* NaGa4 intermetallic (I4/mmm, tetragonal): vdW-DF volume per atom 23 Å^3/atom; vs lab value: volume 20.17 Å³/atom (diffraction)